Calculated properties

| formula | symmetry | functional | remark | result | experiment |
|---|---|---|---|---|---|
| zinc-blende GaSb | F-43m | GGA-PBEsol | - | empirical Vickers hardness estimate 4.645 GPa; longitudinal wave velocity of the polycrystalline aggregate 4.067 km s⁻¹; polycrystalline transverse sound velocity 2.348 km s⁻¹; elastic-constant Debye temperature TD 254.1 K | microindentation hardness 4.48 GPa, longitudinal speed of sound 4.3 km/s, transverse speed of sound 2.52 km/s, Debye temperature 265 K |
| SC16 gallium arsenide | - | RPBE | - | empirical Vickers hardness estimate 5.780 GPa; longitudinal wave velocity of the polycrystalline aggregate 4.479 km s⁻¹; polycrystalline transverse sound velocity 2.725 km s⁻¹; elastic-constant Debye temperature TD 313.8 K | GaAs (F-43m): Vickers hardness 6.8 GPa (load 0.5 N, 295 K), longitudinal speed of sound 5.24 km/s, transverse speed of sound 3.35 km/s (300 K), Debye temperature 360 K (effective value at 300 K) |
| AlAs2Ga2Sb | P3m1 | GGA-PBEsol | doubtful | empirical Vickers hardness estimate 5.054 GPa; polycrystalline transverse sound velocity 2.621 km s⁻¹; elastic-constant Debye temperature TD 297.4 K | - |